Experimentally, unstrained CsSnCl1.5Br1.5 (alloy, Pm-3m) has a band gap of 2.26 eV (diffuse reflectance). LAK gives Br3Cl3Cs2Sn2 in P-4m2, No. 115 (under uniaxial strain of +3.6% in the [100] direction) a computed energy band gap of 1.17 eV.
GW (G₀W₀@PBE) predicts that cubic AgO3Ta (in the unit cell of KTaO3) has a computed energy band gap of 2.52 eV.